Calculated properties

Q: What does HSE06 hybrid DFT give for rhombohedral BiFeO₃ ((10-10) biaxial strain, ε = +2%)?
A: The c is 14.26 Å, the calculated density is 8.073 g/cc, the mean nearest-neighbour distance is 1.986 Å, the shortest O–neighbor distance in the first coordination shell is 1.933 Å, the largest O–ligand distance in the first coordination shell is 2.690 Å and the out-of-plane strain normal to (10-10) is -1.441 %.
When unstrained BiFeO3 (R3c) is measured, the density is 8.4 g/cm³. When unstrained BiFeO3 (R3c) is measured, a = 5.582, c = 13.878 Å (diffraction).

Q: What does r2SCAN meta-GGA give for defect chalcopyrite CdGa2S4 (space group I-4) (remark: doubtful: two programs disagree under PBEsol)?
A: The c is 10.20 Å.
In the lab, it shows a = 5.577, c = 10.08 Å (thiogallate).

Q: What does r2SCAN+D3(BJ) give for GaBNAs (space group P-6m2) (at 0.5 GPa) (remark: doubtful: two programs disagree under rev-vdW-DF2)?
A: The c is 6.805 Å.

Task: estimate the HSE06+D3 result for TeS2 (space group R-3m) (+1.2% uniaxial strain along [11-20]).
Answer: c 18.40 Å, calculated density 4.178 g/cc, mean nearest-neighbour distance 2.652 Å, shortest S–neighbor distance in the first coordination shell 2.652 Å, largest S–ligand distance in the first coordination shell 2.659 Å and average transverse strain -0.309 %

Q: What does r2SCAN+D3(BJ) give for trigonal Se (space group P3₁21) ((11-20) biaxial strain, ε = +0.8%)?
A: The c is 5.062 Å, the calculated density is 4.830 g/cc, the mean nearest-neighbour distance is 2.386 Å, the shortest Se–neighbor distance in the first coordination shell is 2.385 Å, the largest Se–ligand distance in the first coordination shell is 2.387 Å and the out-of-plane strain normal to (11-20) is -1.045 %.
Experimentally, unstrained Se (P3121) has a = 4.36, c = 4.95 Å (298 K, crystalline). Experimentally, unstrained Se (metallic, P3121) has a density of 4.79 g/cm³ (298 K).

Task: estimate the HSE06 hybrid DFT result for Zr2CN4 (space group P-3m1) (remark: doubtful).
Answer: c 8.017 Å

Q: What does HSE06 hybrid DFT give for Ba₂LaO₆Ru (space group R-3) (+1% strain applied along the [11-20] axis) (remark: not the ground state)?
A: The c is 14.61 Å, the calculated density is 6.517 g/cc, the mean nearest-neighbour distance is 2.154 Å, the shortest Ba–neighbor distance in the first coordination shell is 2.770 Å, the largest Ba–ligand distance in the first coordination shell is 3.198 Å and the average transverse strain is -0.381 %.

Task: estimate the r2SCAN meta-GGA result for scheelite LuO₄V ((110) biaxial strain, ε = -2.4%).
Answer: c 10.73 Å, calculated density 7.272 g/cc, mean nearest-neighbour distance 1.812 Å, shortest V–neighbor distance in the first coordination shell 1.708 Å, largest V–ligand distance in the first coordination shell 1.737 Å and out-of-plane strain normal to (110) 2.420 %
Experiment gives unstrained LuO4V (zircon type, I41/amd) a density of 6.23 g/cm³.

Task: estimate the DFT (PBEsol) result for BrHTl (space group Immm) (remark: doubtful).
Answer: c 17.64 Å

Q: What does r2SCAN meta-GGA give for body-centered tetragonal In ((100) biaxial strain, ε = +1.5%)?
A: The c is 5.158 Å, the calculated density is 7.126 g/cc, the mean nearest-neighbour distance is 3.180 Å, the shortest In–neighbor distance in the first coordination shell is 3.180 Å, the largest In–ligand distance in the first coordination shell is 3.441 Å and the out-of-plane strain normal to (100) is -1.139 %.
In the lab, unstrained In (distorted ccp, I4/mmm) shows a density of 7.31 g/cm³. In the lab, unstrained In (tetragonal, I4/mmm) shows a = 3.253, c = 4.946 Å.

Task: estimate the r2SCAN meta-GGA result for τ-AlMn (space group P4/mmm) (+1% strain applied along the [100] axis).
Answer: c 3.621 Å, calculated density 5.042 g/cc, mean nearest-neighbour distance 2.647 Å, shortest Mn–neighbor distance in the first coordination shell 2.647 Å, largest Mn–ligand distance in the first coordination shell 2.742 Å and average transverse strain -0.371 %
Experimentally, unstrained AlMn (τ (L1_0), P4/mmm) has a density of 5.2 g/cm³. Experimentally, unstrained AlMn (τ, tetragonally distorted CsCl type, P4/mmm) has a = 2.77, c = 3.54 Å.

Task: estimate the r2SCAN meta-GGA result for Cu4As (space group I4/m) (+2.4% uniaxial strain along [110]).
Answer: c 3.670 Å, calculated density 8.689 g/cc, mean nearest-neighbour distance 2.545 Å, shortest As–neighbor distance in the first coordination shell 2.549 Å, largest As–ligand distance in the first coordination shell 2.660 Å and average transverse strain -0.892 %

Task: estimate the DFT (PBEsol) result for Cl₄Cs₂Yb (space group I4/mmm) ((001) biaxial strain, ε = -0.75%).
Answer: c 17.06 Å, calculated density 4.136 g/cc, mean nearest-neighbour distance 2.857 Å and out-of-plane strain normal to (001) 0.347 %

Task: estimate the r2SCAN meta-GGA result for FePdCu2 (space group P4mm) (-1% uniaxial strain along [100]).
Answer: c 7.102 Å, calculated density 9.543 g/cc, mean nearest-neighbour distance 2.550 Å, shortest Fe–neighbor distance in the first coordination shell 2.563 Å, largest Fe–ligand distance in the first coordination shell 2.676 Å and average transverse strain 0.377 %

Task: estimate the HSE06 hybrid DFT result for O₄Tl₂W (space group I-42m) (remark: doubtful: two programs disagree under PBEsol).
Answer: c 9.175 Å

Task: estimate the DFT (PBEsol) result for AgCa₂IO₆ (space group R3) (+3% strain applied along the [1-100] axis).
Answer: c 15.04 Å, calculated density 4.735 g/cc, mean nearest-neighbour distance 2.015 Å, shortest Ag–neighbor distance in the first coordination shell 2.200 Å, largest Ag–ligand distance in the first coordination shell 2.228 Å and average transverse strain -1.433 %